Computed values

Calculations on CoGe$_2$Ni$_7$Si$_2$ in Pm (+2% biaxial strain in the (010) plane) with SG4 yield a calculated band gap of 0.00 eV.
With DFT (LDA), we obtain for Au2ScInS4 in P2221 a calculated smallest direct gap of 1.130 eV.
With r2SCAN50, we obtain for CaMo$_2$O$_8$Pb in I-4 a calculated band gap of 6.63 eV.
With MACE-MPA-0 (machine-learned potential), we obtain for Al$_2$KO$_6$Ta in R-3 (remark: without LO-TO splitting) a top optical phonon of 866 cm⁻¹.
With rev-vdW-DF2, we obtain for Se$_2$Sn in P6$_3$/mmc a density of states within about 0.2 eV of the Fermi level of 0.437 states/eV per atom and an energy relative to the P21/c structure of 111.3 meV/atom.
Calculations on AgC$_2$N$_3$ in Pnma (at 8 GPa) with DFT-PBEsol yield a calculated band gap of 2.51 eV.
With r2SCAN+rVV10, we obtain for SrBr2 in R-3m a lattice constant a of 4.589 Å, a lattice constant c of 35.82 Å, a density of 3.774 g/cm³ and a mean distance to the nearest neighbour of 3.058 Å. As measured, SrBr2 (P4/n) has a density of 4.216 g/cm³ (297 K).
Calculations on Y2CoIn8 in P4/mmm with GAM yield an energy of formation of -0.21 eV per atom.
Calculations on MgScAl6 in P4/mmm (+1% biaxial strain in the (001) plane, other dimensions held) with DFT-r2SCAN yield a mean distance to the nearest neighbour of 2.907 Å.
Calculations on C$_{18}$H$_{12}$P$_4$ in P-1 with HLE17 yield a hole mass (harmonic mean over directions) of 2.772 m_e.
Calculations on Mn$_3$Sn in Fm-3m (-4.5% uniaxial strain along [001], other dimensions held) with WC (remark: not the ground state; doubtful) yield a net moment of 0.26 μB per atom.
Calculations on MoP$_2$ in Cmc2$_1$ (at 3 GPa) with DFT-r2SCAN yield a volume of 14.5 Å³ per atom.
Calculations on GeHfO$_6$Sc$_2$ in P-6m2 with SevenNet-l3i5 (machine-learned potential) (remark: without LO-TO splitting) yield a top optical phonon of 626 cm⁻¹.
Calculations on C$_2$N$_2$O$_6$Se$_2$ in C2/c (on the lattice of C2N2O6S2) with r2SCAN+D3(BJ)-ATM (remark: doubtful) yield a hole mass (harmonic mean over directions) of 3.240 m_e.
Calculations on Cd2Hg2Se3S in Pm with DFT-PBEsol yield an energy of formation of -0.37 eV per atom.
Calculations on NbMoW₄CN₅ in Pm with r2SCAN+rVV10 yield a volume of 10.3 Å³ per atom.
With DFT-HSE06, we obtain for ordered LaGe$_{0.25}$Si$_{0.75}$ in Pmm2 a density of states within about 0.2 eV of the Fermi level of 0.671 states/eV per atom.
Calculations on Ba$_4$BiITe$_2$ in I4/mmm with mBEEF yield a volume of 45.9 Å³ per atom.
With TPSS, we obtain for Al$_2$As$_6$GaIn$_3$ in Cm (+2.4% biaxial strain in the (001) plane) a median energy of the optical transitions of 3.276 eV, an energy relative to the unstrained cell of 9.049 meV/atom and a mean in-plane stress, positive in tension of 2.330 GPa.
Calculations on AsCaRu in P4/nmm with PBEsol+DMFT yield a largest lasting moment of a d shell in the paramagnet of 0.123 μB, a largest instantaneous moment of a d shell of 1.452 μB and a mass enhancement of the quasiparticles of 1.101.
With DFT (LDA), we obtain for ordered Cs$_{0.5}$K$_{0.5}$O in C2/c a hole mass (harmonic mean over directions) of 3.500 m_e.
With DFT-PBEsol, we obtain for MgRhSi$_2$ in P2$_1$/m a bulk modulus of 114 GPa.
Calculations on Au$_5$Mg$_2$P$_2$ in P4/mmm (on the lattice of Mg2Pd5P2) with MS-B86bl yield a density of states within about 0.2 eV of the Fermi level of 0.201 states/eV per atom.
Calculations on Al$_4$Fe$_5$Mn in P4/mmm with HISS (remark: doubtful: it relaxed to a cell whose proportions differ from the given one's by over 8%) yield a density of states within about 0.2 eV of the Fermi level of 0.187 states/eV per atom, a spin polarisation near the Fermi level of -5.70 % and a largest spin moment on one atom of 4.164 μB.
Calculations on AgAlAu in Amm2 with EAM (force field) yield a highest zone-centre vibration of the computed cell of 231.1 cm⁻¹ and an energy relative to the Fmm2 order of -7.411 meV/atom.
Calculations on Fe$_3$Ga$_4$Ru in P4/mmm with DFT-PBEsol yield a net moment of 0.29 μB per atom.
With DFT-PBEsol, we obtain for Al$_2$Ga$_6$Lu in P6/mmm a volume of 17.6 Å³ per atom.
With DFT-r2SCAN, we obtain for SrMg2AlGe in I4mm (remark: doubtful: the average over energy may be far from the value at the Fermi level itself, and can even change the other way) a density of states within about 0.4 eV of the Fermi level of 0.283 states/eV per atom.
Calculations on F$_4$Xe in I4/m with PBEsol+D3(BJ) yield a volume of 15.9 Å³ per atom.
Calculations on NiPt$_7$ in Fm-3m (-3% uniaxial strain along [111], other dimensions held) with optB86b-vdW yield a net moment of 0.20 μB per atom.
Calculations on AsMnNaO$_4$ in I-4 with DFT-PBEsol yield a density of 3.290 g/cm³, a mean distance to the nearest neighbour of 1.849 Å, a lattice constant a of 5.004 Å, a lattice constant c of 8.740 Å and a mean distance from the Mn site to its 4 nearest neighbours of 1.994 Å.
With DFT-PBEsol, we obtain for InSb in P63/mmc (at 1 GPa) a volume of 27.3 Å³ per atom. When InSb (F-43m) at ambient pressure is measured, the volume is 34.12 Å³/atom (diffraction).